DFT results

Q: What does r²SCAN give for rhombohedral KNbO3 (space group R-3, #148)?
A: The V/N is 15.2 Å^3/atom.
In the lab, KNbO3 (P4mm) shows a volume of 12.98 Å³/atom (diffraction).

Task: estimate the r²SCAN+rVV10 result for orthorhombic La2SiO4Se (space group Pbcm, #57).
Answer: mass density 5.81 g/cm^3, formation energy ΔEcp relative to the most competing phases -31 meV/atom and cohesive energy (E_coh) 6.81 eV atom⁻¹
In the lab, it shows a density of 5.813 g/cm³ (orthorhombic, single crystal, 111 K, calculated from X-ray cell).